Computed values

Calculations on LiBO₂ (#14) with rev-vdW-DF2 yield a lattice constant a of 5.853 Å, a lattice constant b of 4.382 Å, a lattice constant c of 6.404 Å and a cell angle β of 115.11 degrees. Measurements on it find a = 5.853, b = 4.346 Å (monoclinic, infinite BO2 chains, single crystal, P2_1/c setting, single-crystal XRD, on the paper's own axes).

With SCAN, we obtain for tetragonal KO₂ a net moment of 0.33 μB per atom.